First-principles data

* CsSbCl6 [R-3m]: PBEsol volume per atom 33 A^3/atom
* LaSc2Si4 [Immm]: PBEsol volume per atom 19 A^3/atom
* MnRhNi6 [Fmmm]: PBEsol volume per atom 11 A^3/atom
* Ba2ZnSeO6 [Fm-3m]: r2SCAN volume per atom 13 A^3/atom
* Heusler FeCo2Ga, -0.8% (001) biaxial strain: mBEEF volume per atom 11 A^3/atom; vs measured: unstrained FeCo2Ga (Fm-3m): volume 11.80 Å³/atom (diffraction)
* Ti4GaC2Se [P-6m2]: r2SCAN volume per atom 14 A^3/atom
* Hf3PdCu2Zn3 [P-62m]: r2SCAN (remark: doubtful: it relaxed to a cell whose proportions differ from the given one's by over 8%) volume per atom 16 A^3/atom
* Zn3Hg2Se5 [R3m]: r2SCAN volume per atom 25 A^3/atom
* wurtzite InSb [P6_3mc], uniaxial [0001] strain of +1.2%: MS-PBEl volume per atom 36 A^3/atom; vs measured: unstrained InSb (F-43m): volume 33.85 Å³/atom (diffraction)
* Pb2TiO4 [I4/mmm]: PBEsol volume per atom 14 A^3/atom
* Cl [I-43m]: HSE06+D3 volume per atom 55 A^3/atom; vs measured: Cl (Cmce): volume 27.53 Å³/atom (22 K, diffraction)
* BaSrCdLaTe4 [P2/m]: r2SCAN volume per atom 36 A^3/atom
* Ti4Fe5Ga [P4/mmm]: MS1 volume per atom 13 A^3/atom
* RuPd3Ir2Si3 [Cm]: PBEsol volume per atom 14 A^3/atom
* ZnTiF6 [R-3]: PBEsol volume per atom 13 A^3/atom
* infinite-layer YNiO2: CHGNet 0.3.0 (machine-learned potential) volume per atom 12 A^3/atom
* Ta6CrOsRu4 [Immm], 6 GPa: r2SCAN volume per atom 15 A^3/atom
* C6H8O2 [C2/c]: r2SCAN+D3(BJ) (remark: doubtful: two programs disagree under rVV10) volume per atom 9 A^3/atom; vs measured: volume 9.31 Å³/atom (150 K, diffraction)
* Li3PdGa2Al3 [P-62m]: PBEsol volume per atom 15 A^3/atom
* Sr2FeZnO6 [Fm-3m]: TM volume per atom 12 A^3/atom
* TiTa3Si2C6 [P3m1]: MS-PBEl volume per atom 13 A^3/atom
* GeTiO3 [P4mm], 8 GPa: SCAN volume per atom 11 A^3/atom
* Hf5Se4 [I4/m]: PBEsol volume per atom 21 A^3/atom
* SeTe [C2/m], -1% (001) biaxial strain: r2SCAN+D3(BJ) volume per atom 30 A^3/atom